## orthorhombic GaAlNSb (Pmc2_1)
MACE-MPA-0 (machine-learned potential) results
remark: doubtful: it relaxed to a cell whose proportions differ from the given one's by over 8%
average volume per atom: 18.6 A^3/atom

## tetragonal Ti4CrN4 (titanium chromium nitride) (I4/m)
DFT (r2SCAN) results
average volume per atom: 10.2 A^3/atom

## hexagonal intermetallic LaPdGa (P-6m2)
PET-OMAD-S (machine-learned potential) results
remark: doubtful: it relaxed to a cell whose proportions differ from the given one's by over 8%
average volume per atom: 21.7 A^3/atom

## tetragonal Ti2Cr2N3 (titanium chromium nitride) (I4/mmm)
DFT (PBEsol) results
average volume per atom: 9.4 A^3/atom

## rhombohedral Ga3AlBP5 (R3m)
PET-OMat-S (machine-learned potential) results
average volume per atom: 19.0 A^3/atom

## rhombohedral Na2PdI6 (sodium palladium iodide) (R-3)
r²SCAN+D3(BJ) results
average volume per atom: 34.5 A^3/atom

## trigonal MgZnO2 (magnesium zinc oxide) (P3m1), under uniaxial strain of -1.5% in the [11-20] direction
LDA+U results
average volume per atom: 11.0 A^3/atom

## rhombohedral HfV3O6 (hafnium vanadium oxide) (R-3), (0001)-plane biaxial strain: -2.4%
PET-MAD-S 1.6 (machine-learned potential) results
average volume per atom: 11.7 A^3/atom

## rhombohedral CdGa2O4 (cadmium gallate) (R3m)
DFT (PBEsol) results
average volume per atom: 11.5 A^3/atom

## Ag2GeSSe2 (Cmc21), +2.4% biaxial strain in the (001) plane
DFT (r2SCAN) results
average volume per atom: 25.0 A^3/atom

## monoclinic C3IN (P2_1/m), at p = 3 GPa
PET-OMat-S+D3(BJ) (machine-learned potential) results
average volume per atom: 16.9 A^3/atom

## Ti3Te4 (C2/m)
PET-OMat-S (machine-learned potential) results
average volume per atom: 24.4 A^3/atom

## tetragonal Al2SiO (I-42d)
SevenNet-l3i5 (machine-learned potential) results
average volume per atom: 13.7 A^3/atom

## tetragonal FeCo5Ge2 (iron cobalt germanide) (I4/mmm)
DFT (PBEsol) results
average volume per atom: 11.2 A^3/atom

## Zn2SSe (Cm)
Stillinger-Weber (force field) results
average volume per atom: 21.4 A^3/atom

## TaNbCr2Mo2 (Imm2)
DFT (r2SCAN) results
average volume per atom: 15.4 A^3/atom

## cubic CoNi5O8 (cobalt nickel oxide) (F-43m), (111)-plane biaxial strain: -2%
DFT (PBEsol) results
remark: doubtful
average volume per atom: 9.1 A^3/atom

## Zn3Cd3S5Se (P1)
DFT (r2SCAN) results
average volume per atom: 22.9 A^3/atom

## monoclinic C2H6O6 (P2_1/c), at p = 6 GPa
optPBE-vdW results
average volume per atom: 7.1 A^3/atom
expt.: C2H6O6 (P21/c) at ambient pressure: volume 8.74 Å³/atom (100 K, diffraction)

## zinc-blende SiGe
rMS-RPBEl results
average volume per atom: 21.6 A^3/atom

## In6NP4As (P3m1)
MACE-MPA-0 (machine-learned potential) results
average volume per atom: 25.1 A^3/atom

## Na2SrSe2 (P-3m1), +1% biaxial strain in the (11-20) plane
DFT (r2SCAN) results
average volume per atom: 28.0 A^3/atom

## Au3Li7 (C2/m)
DFT (PBEsol) results
average volume per atom: 14.9 A^3/atom

## monoclinic In2Al2SeS3 (C2/m), ordering with C2/m symmetry, 60% of pairs unlike
MACE-MPA-0 (machine-learned potential) results
average volume per atom: 28.1 A^3/atom

## tetragonal IrPdGe (iridium palladium germanide) (P4/nmm), (100)-plane biaxial strain: -1%
PET-OMAD-S (machine-learned potential) results
average volume per atom: 15.3 A^3/atom

## orthorhombic intermetallic IrCoRhAl4 (Amm2), (001)-plane biaxial strain: +2%
DFT (r2SCAN) results
average volume per atom: 14.5 A^3/atom

## cubic TaAl3 (tantalum trialuminide) (Fm-3m)
EAM (force field) results
average volume per atom: 18.2 A^3/atom
expt.: TaAl3 (I4/mmm): volume 15.75 Å³/atom (293 K, diffraction)

## tetragonal MoMnAs (molybdenum manganese arsenide) (P4/nmm), under uniaxial strain of -1.5% in the [100] direction
PET-OMat-S (machine-learned potential) results
average volume per atom: 15.6 A^3/atom

## tetragonal Sc2O (scandium oxide) (I4_1/amd)
DFT (PBEsol) results
average volume per atom: 15.1 A^3/atom

## monoclinic CBr3F3Ge (C2/m)
HSE06+D3 results
average volume per atom: 26.2 A^3/atom

## cubic intermetallic TaCoNiTi (F-43m)
DFT-LDA results
remark: doubtful
average volume per atom: 13.1 A^3/atom

## tetragonal intermetallic Sr4CaHg (P4/mmm)
DFT (r2SCAN) results
average volume per atom: 45.4 A^3/atom